{"compound": "ferberite (FeWO4)", "system": "ferromagnetic order", "method": "GGA-PBE", "net magnetic moment μ [μ_B/atom]": 0.7}
{"compound": "LiV8Ag3", "space_group": "P4/mmm", "method": "GGA-PBE", "net magnetic moment μ [μ_B/atom]": 0.0}
{"compound": "VPtS4", "space_group": "P2/m", "method": "r2SCAN+D3(BJ)", "net magnetic moment μ [μ_B/atom]": 0.2}
{"compound": "Mg7FeGe4O16", "space_group": "P-1", "method": "PBE+U", "net magnetic moment μ [μ_B/atom]": 0.1}
{"compound": "ordered VS0.25Se1.75", "space_group": "P3m1", "system": "in the Nb4SSe7 lattice", "method": "PBE+D3(BJ)", "net magnetic moment μ [μ_B/atom]": 0.3}
{"compound": "SrVOF4", "space_group": "Fdd2", "method": "r²SCAN", "net magnetic moment μ [μ_B/atom]": 0.1}
{"compound": "Mn4N", "space_group": "Pm-3m", "method": "WC", "remark": "doubtful", "net magnetic moment μ [μ_B/atom]": 0.3, "measured": "saturation moment per atom = 0.228 μB (ε, 77 K, magnetic measurement)"}
{"compound": "AuFeTe2", "space_group": "P-3m1", "method": "LDA", "net magnetic moment μ [μ_B/atom]": 0.0}
{"compound": "Fe2Co3Cu3", "space_group": "P4mm", "system": "+3.6% biaxial strain in (001), no Poisson relaxation", "method": "GGA-PBE", "net magnetic moment μ [μ_B/atom]": 1.3}
{"compound": "TiSe2", "space_group": "Fm-3m", "system": "P = 2 GPa", "method": "HSEsol", "net magnetic moment μ [μ_B/atom]": 0.0}
{"compound": "Fe2Pt3Mn3", "space_group": "P4mm", "method": "GGA-PBEsol", "remark": "doubtful", "net magnetic moment μ [μ_B/atom]": 0.5}
{"compound": "Rb2AgMnF6", "space_group": "Fm-3m", "system": "-1.6% strain applied along the [111] axis", "method": "GGA-PBEsol", "net magnetic moment μ [μ_B/atom]": 0.4}
{"compound": "VBO3", "space_group": "R-3c", "system": "in the AlBO3 lattice", "method": "PW91", "net magnetic moment μ [μ_B/atom]": 0.4, "measured": "unstrained VBO3 (R-3c): saturation moment per atom = 0.362 μB (single crystal, static magnetisation)"}
{"compound": "Cs2Tl2MnO4", "space_group": "P21/m", "method": "r²SCAN", "net magnetic moment μ [μ_B/atom]": 0.3}
{"compound": "K2FeCoSe4", "space_group": "C2", "system": "(001) biaxial strain, ε = -2.4%", "method": "GGA-PBE", "net magnetic moment μ [μ_B/atom]": 0.1}
{"compound": "La3TiAl2O9", "space_group": "P4/mmm", "system": "(001) biaxial strain, ε = +2%", "method": "AM05+U", "net magnetic moment μ [μ_B/atom]": 0.1}